strained cells' levels (r2SCAN, without spin-orbit coupling) run on magnesium zinc oxide (MgZnO2) (space group Pna21), temperature: 900, bands: hse06, carriers: electrons, doping: 19 finished: conduction-band deformation potential = 3.2 eV
DFT (r2SCAN) run on sodium lutetium titanium oxide (NaLuTi2O6) (space group Pmn21) finished: mass density = 6.01 g/cm^3, E_hull (compound itself excluded from the hull) = 1 meV per atom, cohesive energy per atom = 6.48 eV per atom
DFT (r2SCAN) run on BFe6Si2 (space group P-62m) finished: mass density = 6.94 g/cm^3, E_hull (compound itself excluded from the hull) = -21 meV per atom, cohesive energy per atom = 5.10 eV per atom, total DOS at the Fermi energy = 0.37 per eV per atom
hybrid DFT (HSE06) run on titanium vanadium oxide (Ti2VO5) (space group C2/c) finished: calculated energy gap = 1.32 eV
DFT (r2SCAN) run on GaSn2Bi (space group I-42d), (112) surface finished: E_surf = 0.46 J m-2
r2SCAN+rVV10 run on Ba2ZnO3 (space group C2/c), (010) surface finished: E_surf = 0.78 J m-2
DFT (r2SCAN) run on La-Ru-Au compound La2RuAu (space group Amm2) finished: bulk modulus B = 65 GPa
hybrid DFT (HSE06) run on Na2LaYF8 (space group I-4) finished: cell volume per atom = 14.6 Å³/atom
r2SCAN+rVV10 run on ZnBeTe2 (space group P-4m2) finished: calculated Kane energy parameter of the lowest vertical band-to-band transition = 0.83 eV
Boltzmann equation in PET-MAD, on a structure that the potential relaxed and DFT didn't run on cubic BaO3Sn (space group Pm-3m), temperature: 300 finished: average lattice thermal conductivity at 300 K from the Boltzmann transport equation with a machine-learned potential = 8.90 W/(m·K), phonon thermal conductivity in the direction of highest conductivity at 300 K from Boltzmann transport calculations with an ML potential = 8.90 W/(m·K), lattice thermal conductivity along the least conductive direction at 300 K (BTE, machine-learned potential) = 8.90 W/(m·K), ratio of maximum to minimum directional lattice thermal conductivity at 300 K from the Boltzmann transport equation with a machine learning interatomic potential = 1.00, isotropic average of κl at 300 K in the absence of isotopic disorder (MLFF-based Boltzmann transport calculation) = 9.00 W/(m·K), mean relative phonon linewidth at 300 K (BTE, machine-learning potential) = 2.12 %; vs lab value: thermal conductivity 9.7 W/(m K) (polycrystal, 95% dense, 295 K, from thermal diffusivity and heat capacity)
DFT (r2SCAN) run on scandium nickel telluride (Sc6NiTe2) (space group P-62m) finished: mass density = 4.97 g/cm^3, E_hull (compound itself excluded from the hull) = -10 meV per atom, cohesive energy per atom = 4.45 eV per atom, total DOS at the Fermi energy = 1.08 per eV per atom
r2SCAN+rVV10 run on Li-Pd-Ag compound LiPd2Ag3 (space group P4/mmm) finished: bulk modulus B = 102 GPa
G0W0@r2SCAN run on Y-Au-Al compound Y3AuAl3 (space group Cmcm), start: r²SCAN finished: G0W0 electron lifetime at 2 eV = 3.6 fs, G0W0 electron inelastic scattering length at 2 eV = 1.4 nm, τh at 2 eV (G₀W₀) = 2.3 fs, hot-hole inelastic mean free path λh at 2 eV from one-shot GW = 0.8 nm, G0W0 electron inelastic scattering length at 5 eV = 0.3 nm
rev-vdW-DF2 run on GePdTe4 (space group P2/m) finished: magnetic moment per atom = 0.00 μB/atom
Boltzmann equation in the hybrid HSE06 run on sphalerite (SZn) finished: coherence fraction κC/κL at 300 K (HSE06, BTE) = 1.00 %, κL,max/κL,min at 300 K (HSE06, BTE) = 1.00, HSE06 lattice thermal conductivity along the least conductive direction at 300 K = 35.4 W/(m·K), mean relative phonon linewidth at 300 K (BTE, HSE06) = 1.90 %, direction-averaged lattice thermal conductivity κ_lat at 300 K from the HSE06 phonon BTE = 35.36 W/(m·K); vs lab value: thermal conductivity 0.27 W/(cm K), or 27 W/(m K) (cubic, 300 K)
r2SCAN+rVV10 run on Al2BiAs (space group P-4m2), (110) surface finished: E_surf = 0.79 J m-2
r2SCAN+U run on CsNiAsO4 (space group R-3) finished: magnetic moment per atom = 0.00 μB/atom
DFT (r2SCAN) run on mercury indium sulfide (HgIn2S4) (space group Fd-3m) finished: aa component of the lattice thermal conductivity tensor at 300 K (BTE with r2SCAN force constants) = 1.59 W/(m·K), component of the lattice thermal conductivity tensor along b at 300 K (DFT-r2SCAN, BTE) = 1.59 W/(m·K), lattice thermal conductivity along [001] at 300 K obtained by solving the BTE with r2SCAN force constants = 1.59 W/(m·K), MFP below which phonons contribute 50% of κ_lat at 300 K (r²SCAN, BTE) = 10.8 nm, κL (avg., isotopically pure, 300 K, r2SCAN-BTE) = 1.59 W/(m·K), four-phonon scattering fraction for heat-carrying modes at 300 K from the Boltzmann transport equation with r2SCAN = 14.2 %
DFT (r2SCAN) run on V4FeGa (space group C2/m) finished: modulus of rigidity = 88 GPa, Young's modulus E = 222 GPa
DFT (r2SCAN) run on Y3ZrN4 (space group C2/m) finished: heat of formation = -1.97 eV per atom
an optimally tuned hybrid (PBE-based) run on AgIn5Te8 (space group P-42m) finished: tuned short-range exact-exchange mixing parameter = 31.0 %, spread of the Wannier function used for tuning = 3.47 Å²
Boltzmann equation in PET-MAD, on a structure that the potential relaxed and DFT didn't run on AsGaO4 (space group I41md), temperature: 300 finished: average lattice thermal conductivity at 300 K from the Boltzmann transport equation with a machine-learned potential = 15.19 W/(m·K), phonon thermal conductivity in the direction of highest conductivity at 300 K from Boltzmann transport calculations with an ML potential = 21.38 W/(m·K), lattice thermal conductivity along the least conductive direction at 300 K (BTE, machine-learned potential) = 12.10 W/(m·K), ratio of maximum to minimum directional lattice thermal conductivity at 300 K from the Boltzmann transport equation with a machine learning interatomic potential = 1.77, isotropic average of κl at 300 K in the absence of isotopic disorder (MLFF-based Boltzmann transport calculation) = 15.28 W/(m·K), mean relative phonon linewidth at 300 K (BTE, machine-learning potential) = 1.52 %
r2SCAN+U run on CuMn2(PO4)2 (space group P-1) finished: largest site-resolved magnetic moment = 4.19 μB, spontaneous magnetization = 0.68 T, energy change from FM to the most stable non-FM ordering = -28 meV per magnetic atom
hybrid DFT (HSE06) run on olivine-type CaGeMgO4, temperature: 300 finished: lattice thermal conductivity along the c axis at 300 K (BTE, HSE06) = 6.98 W/(m·K)
r2SCAN+rVV10 run on potassium manganese chloride (KMnCl3) (space group Pnma), (101) surface plane finished: E_surf = 0.31 J m-2
DFT (r2SCAN) run on indium tin oxide (InSnO3) (space group P-31m) finished: calculated smallest direct band-gap energy Eg,dir = 1.88 eV
r2SCAN+rVV10 run on Ba5OS4 (space group I4), (100) surface plane finished: E_surf = 0.56 J m-2
DFT (r2SCAN) run on copper indium aluminum selenide (Cu2InAlSe4) (space group I-4), (121) surface plane (remark: may be polar) finished: E_surf = 0.57 J m-2
DFT (r2SCAN) run on Mg2SeTe (space group R3m), (01-15) surface plane (remark: may be polar) finished: E_surf = 0.58 J m-2
hybrid DFT (HSE06) run on GeHgO8P2 (space group C2/m) finished: magnetic moment per atom = 0.00 μB/atom
r2SCAN+rVV10 run on silver bismuth copper telluride (Ag2BiCuTe4) (space group I-42m) finished: bulk modulus B = 48 GPa
DFT (r2SCAN) run on AgZnGaSe3 (space group C2221), temperature: 300 finished: lattice thermal conductivity along [001] at 300 K obtained by solving the BTE with r2SCAN force constants = 1.74 W/(m·K)